Simulation summary

Compound & Space group & Functional & Remark & Top optical phonon [cm-1] & experiment \\
\hline
SrCO3 & R3m & MACE-MPA-0 (machine-learned potential) & without LO-TO splitting & 1387 & SrCO3 (Pnma): highest zone-centre phonon = 1546 cm⁻¹ (298 K, Raman spectroscopy) \\